{"formula": "Bi2Pb5Te2Se6", "sg": "P-3m1", "xc": "r2SCAN+rVV10", "average Bader volume per Pb atom [Å^3]": 25.6, "average Bader volume per Bi atom [Å^3]": 26.2, "average Bader volume per Te atom [Å^3]": 41.2, "average Bader volume per Se atom [Å^3]": 31.9}
{"formula": "CuPd6Sc", "sg": "P4/mmm", "xc": "r²SCAN", "Sc 3d electron count per atom (filled states)": 1.7, "band center ε_3d − EF of occupied Sc states [eV]": -2.71, "Pd 4d electron count per atom (filled states)": 9.3, "band center ε_4d − EF of occupied Pd states [eV]": -2.69, "Cu 3d electron count per atom (filled states)": 9.8, "band center ε_3d − EF of occupied Cu states [eV]": -2.04}
{"formula": "ThBa3S7", "sg": "Imm2", "xc": "r2SCAN+rVV10", "calculated smallest direct gap [eV]": 2.12, "calculated Eg^SOC [eV]": 2.09}
{"formula": "Ni3Sc", "sg": "P63/mmc", "xc": "r²SCAN", "width of the hyperbolic frequency range [eV]": 0.00, "⟨ε2^inter⟩ (800–2500 nm)": 38}
{"formula": "beta-Al2Te3", "xc": "r2SCAN+rVV10", "second-order elastic constant C46 [GPa]": 1.0}
{"formula": "K3Tl3NiBr8", "sg": "R-3m", "xc": "HSE", "maximum absolute local magnetic moment on Ni (atomic-sphere integration) [Bohr magnetons]": 1.69}
{"formula": "Sn4PdRh2", "sg": "R-3m", "xc": "r²SCAN", "Rh 4d electron count per atom (filled states)": 8.5, "band center ε_4d − EF of occupied Rh states [eV]": -2.54, "Pd 4d electron count per atom (filled states)": 9.3, "band center ε_4d − EF of occupied Pd states [eV]": -3.31, "Sn 5s electron count per atom (filled states)": 1.4, "band center ε_5s − EF of occupied Sn states [eV]": -7.51}
{"formula": "MnPb2O4", "sg": "P-421c", "xc": "r2SCAN+U", "V/N [Å³ per atom]": 15.3, "experimental value": "volume 14.98 Å³/atom (diffraction)"}
{"formula": "Mo2Nb2C3", "sg": "C2/m", "xc": "r²SCAN", "unscreened Drude plasma frequency ħω_p [eV]": 4.08, "unscreened plasma energy (minimum over polarisation directions) [eV]": 3.29, "lowest volume plasmon energy Ep [eV]": 23.97, "solar absorptance of an opaque sample [%]": 41, "daylight transmission at 10 nm thickness [%]": 18, "width of the hyperbolic frequency range [eV]": 0.00}
{"formula": "Sn3IrV12", "sg": "Pmmm", "xc": "r²SCAN", "average Bader volume per V atom [Å^3]": 12.3, "average Bader volume per Ir atom [Å^3]": 23.3, "average Bader volume per Sn atom [Å^3]": 22.1}
{"formula": "Cu4Mg8Ca", "sg": "I4/mmm", "xc": "r²SCAN", "interband ε2 at 0.5 eV": 131, "interband ε2 at 0.75 eV": 66, "interband ε2 at 1 eV": 41, "interband ε2 at 1.25 eV": 20, "interband ε2 at 1.5 eV": 14, "interband ε2 at 2 eV": 9.5}
{"formula": "YHCl2", "sg": "P63/mmc", "xc": "r2SCAN+rVV10 shifted to the HSE06 gap", "n(E ⊥ c) at 589 nm": 2.03, "refractive index along the c axis at 589 nm": 1.90}
{"formula": "Ca3SiH2", "sg": "Cmcm", "xc": "r2SCAN shifted to the HSE06 gap", "refractive index na at 589 nm": 4.57, "refractive index along the b axis at 589 nm": 5.31, "refractive index along the c axis at 589 nm": 4.12}
{"formula": "MnCm6Si2S14", "sg": "P3", "xc": "HSE", "calculated smallest direct gap [eV]": 2.64, "calculated Eg^SOC [eV]": 2.55}
{"formula": "ScMg3Cu8", "sg": "R3m", "xc": "r²SCAN", "Fermi-level density of states [per eV per atom]": 0.55}
{"formula": "Ga2Au10Ca", "sg": "Fmmm", "xc": "r²SCAN", "⟨ε2^inter⟩ (800–2500 nm)": 56}
{"formula": "Rb2Pu2HfSe6", "sg": "C2/m", "xc": "r2SCAN+rVV10", "Pu-site μ_spin magnitude (incl. SOC) [Bohr magnetons]": 4.64, "net spin moment μS from a spin-orbit calculation [μB per formula unit]": 9.72}
{"formula": "NaCaDyF6", "sg": "P3", "xc": "r²SCAN", "V/N [Å³ per atom]": 12.1}
{"formula": "Al2Cu2Pd2TiMg", "sg": "P-4m2", "xc": "r²SCAN", "plasma frequency [eV]": 4.42, "r.m.s. Fermi speed [×10⁵ m/s]": 5.33, "bulk resistivity × electron mean free path [×10⁻¹⁶ Ω m²]": 14.4, "minimum plasma energy ħω_p [eV]": 4.02, "largest principal plasma frequency [eV]": 4.61, "resistivity × MFP along the best axis [×10⁻¹⁶ Ω m²]": 13.7}
{"formula": "Cu11Sr", "sg": "I41/amd", "xc": "r²SCAN", "reflectivity at 450 nm [%]": 56, "reflectivity at 550 nm [%]": 62, "reflectivity at 633 nm [%]": 68, "reflectivity at 650 nm [%]": 71}
{"formula": "ScCrRh4In2", "sg": "P4/mmm", "xc": "r²SCAN", "E_form [eV/atom]": -0.63}
{"formula": "VPtO4", "sg": "I41md", "xc": "r²SCAN", "effective mass of electrons [m₀]": 3.10}
{"formula": "PbSrK2F8", "sg": "P2/m", "xc": "r²SCAN", "effective mass of electrons [m₀]": 1.60}
{"formula": "NaMnC2O6", "sg": "P-1", "xc": "r2SCAN+U", "E_form [eV/atom]": -1.81}
{"formula": "EuHfB2O6", "sg": "R-3", "xc": "HSE", "calculated smallest direct gap [eV]": 3.37, "calculated Eg^SOC [eV]": 3.07}
{"formula": "Ga3Au2Ca2", "sg": "C2/m", "xc": "r²SCAN", "modulus of rigidity (G) [GPa]": 30.7, "Young's modulus E [GPa]": 80.3, "Poisson ratio (ν)": 0.31, "density [g/cc]": 7.89, "inverse volume compressibility [GPa]": 69.5, "universal anisotropy index A^U": 0.32}
{"formula": "Zn4Cu7Pt", "sg": "P-1", "xc": "r²SCAN", "ρ × λ (worst axis) [×10⁻¹⁶ Ω m²]": 10.1}
{"formula": "MgV4GaC2", "sg": "P-6m2", "xc": "r²SCAN", "⟨ε2^inter⟩ (800–2500 nm)": 36}
{"formula": "SrIr2GeSi", "sg": "P4/nmm", "case": "193Ir Mössbauer spectrum", "xc": "r²SCAN", "average isomer shift relative to Ir metal [mm/s]": 0.48}
{"formula": "Fe2AgBr8", "sg": "C2/m", "xc": "r2SCAN+U+rVV10", "me* (DOS) [m₀]": 6.0, "NC (300 K) [cm^-3]": 3.7e+20, "energy of the next same-spin conduction band above the lowest conduction band [eV]": 1.55, "effective hole mass [m₀]": 5.1, "mdh* [m₀]": 5.3, "hole effective density of states (Nv) at 300 K [cm^-3]": 3.1e+20}
{"formula": "InPd5Y12", "sg": "Immm", "xc": "r²SCAN", "K0 [GPa]": 62}
{"formula": "Cu2CaRb2Cl6", "sg": "C2/m", "xc": "r2SCAN+SOC", "energy separation of the spin-split valence bands [meV]": 0.00, "valence-band spin-splitting strength αv [eV Å]": 0.00, "spin splitting of the conduction band [meV]": 0.00, "k-linear conduction-band spin-splitting coefficient [eV Å]": 0.00}